Mg2K3Cl7 (space group I4/mmm, no. 139) by HSE06 => calculated energy band gap 6.22 eV
Tl2V4O13Te (space group P1, no. 1) by r²SCAN => calculated energy band gap 1.94 eV
SnHgF6 (space group R-3, no. 148) by HSE06 => calculated energy band gap 4.51 eV
SnLi8O6 (space group Cm, no. 8) by HSE06 => calculated energy band gap 4.07 eV
LuInGa2O6 (space group P-1) by r²SCAN => calculated energy band gap 2.80 eV
PtTl2Br4 (space group P4/mmm, no. 123) by HSE06 => calculated energy band gap 1.98 eV
Mn2SrN2 (space group I4/mmm, no. 139) by r²SCAN => calculated energy band gap 0.70 eV
Al4MgB (space group P6/mmm, no. 191) by r²SCAN => calculated energy band gap 0.00 eV
TlAlMo2O8 (space group P-3m1) by DD-r2SCANH with spin-orbit coupling => calculated energy band gap 6.30 eV
TaLi2SbO6 (space group R3, no. 146) by r²SCAN => calculated energy band gap 3.85 eV
palmierite-type V2Ba3O8 by HSE06 => calculated energy band gap 5.39 eV [experiment: band gap = 3.8 eV (powder, diffuse reflectance)]
InBi2Se4Cl (space group R3m, no. 160) by r2SCAN+rVV10 => calculated energy band gap 1.21 eV
ZnNa2SiS4 (space group C2, no. 5) by HSE06 => calculated energy band gap 4.34 eV
Ti2O6Te (space group P31m, no. 157) by HSE06 => calculated energy band gap 3.32 eV
CuNbOCl4 (space group C2) by r2SCAN+D4 => calculated energy band gap 0.78 eV
ZrHg3Se2Cl6 (space group P2_1/c, no. 14) by HSE06+D3 => calculated energy band gap 3.83 eV
K3SbO3 (space group R3m, no. 160) by r2SCAN+rVV10 => calculated energy band gap 1.61 eV
RhRuLaSi2 (space group I-4m2, no. 119) by r2SCAN+rVV10 => calculated energy band gap 0.00 eV
CdCaSbBr (space group P-3m1, no. 164) by HSE06+D3 => calculated energy band gap 1.64 eV
PbCs2F4 (space group I4/mmm, no. 139) by DD-r2SCANH with spin-orbit coupling => calculated energy band gap 5.75 eV
Ca2TiSnO6 (space group P21/c) by HSE06 => calculated energy band gap 4.05 eV
Mg3AsCl3 (space group Pm-3m, no. 221), start: r²SCAN by GW (G0W0 from r2SCAN) => calculated energy band gap 4.26 eV
elpasolite LuNaRb2F6 by HSE06 => calculated energy band gap 8.65 eV
WO3 (space group P2_1/c, no. 14) by HSE06 => calculated energy band gap 3.11 eV [experiment: WO3 (γ, monoclinic I): band gap = 2.6 eV (298 K)]